compound; symmetry; case; theory; remark; result; experimental value
HfAuCuIn intermetallic; F-43m; at the lattice parameters of HfPdCuIn; HSE; doubtful; avg. Fermi velocity vF 8.786 10⁵ m/s; -
LaYMgAl intermetallic; P4mm; at the lattice parameters of LaYAgAl; GGA-PBEsol; doubtful; avg. Fermi velocity vF 2.259 10⁵ m/s; -
L21 Co2FeSi; -; +1.8% shear deformation between [001] and [110]; GGA-PBEsol; -; "avg. Fermi velocity vF 2.049 10⁵ m/s; spin polarisation near the Fermi level -70.77 %; largest local magnetic moment (spin contribution) 2.666 μB; E_strain 1.595 meV per atom; shear stress 2.631 GPa"; unstrained Co2FeSi (L2_1 full Heusler, Fm-3m): ordered moment 2.6 μB (for Fe, 300 K, XMCD at L2)
CdBiSeS; R3m; -; WC; doubtful; avg. Fermi velocity vF 6.119 10⁵ m/s; -
PdS; P63/mmc; -; rVV10; doubtful; avg. Fermi velocity vF 3.437 10⁵ m/s; -
silver indium telluride; P3m1; -; GGA-PBEsol; -; avg. Fermi velocity vF 2.867 10⁵ m/s; -
PtCo3; Pm-3m; -; LDA; doubtful; avg. Fermi velocity vF 3.062 10⁵ m/s; -
CaAu2 intermetallic; P6/mmm; -; r²SCAN; doubtful; avg. Fermi velocity vF 9.182 10⁵ m/s; -
MgLi3 intermetallic; Pm-3m; at the lattice parameters of MgGa3; HSE; doubtful; avg. Fermi velocity vF 9.908 10⁵ m/s; -
YbPd2Pt intermetallic; P4/mmm; -; HSE; -; avg. Fermi velocity vF 2.379 10⁵ m/s; -
NbAu2; P6/mmm; -1.5% biaxial strain in the (11-20) plane; vdW-DF3-opt2; doubtful; avg. Fermi velocity vF 5.692 10⁵ m/s; -
PdNi2 intermetallic; P-3m1; -; GGA-PBEsol; -; "avg. Fermi velocity vF 2.546 10⁵ m/s; spin polarisation near the Fermi level -77.05 %; orbital magnetic moment of the most magnetic element 0.064 μB"; -
InGaAs2; Pmm2; -; HSE; doubtful; avg. Fermi velocity vF 14.43 10⁵ m/s; -
B2 MnPd; Pm-3m; -; r²SCAN; "not the ground state; doubtful"; avg. Fermi velocity vF 5.421 10⁵ m/s; -
Cu3Au-type PtCu3; -; biaxially strained by +2% in the (110) plane, cell otherwise fixed; GGA-PBEsol; doubtful; avg. Fermi velocity vF 5.032 10⁵ m/s; -
alpha-tantalum hemicarbide; P-3m1; -; GGA-PBEsol; doubtful; avg. Fermi velocity vF 4.075 10⁵ m/s; -